Formula  Symmetry  Case  Theory  Volume per atom [Å3/atom]  experiment
CaH2  Fm-3m  -  GGA-PBE  13  CaH2 (Pnma): volume = 12.25 Å³/atom (150 K, diffraction)
ZrGe2SiO8  Cmmm  +0.8% biaxial strain in the (001) plane  GGA-PBEsol  10  -
Dy2Fe11Co6C3  R-3m  -  GGA-PBE  12  -
SrZrSi₂  #38  +0.5% (001) biaxial strain  PET-OMat-S (machine-learned potential)  23  -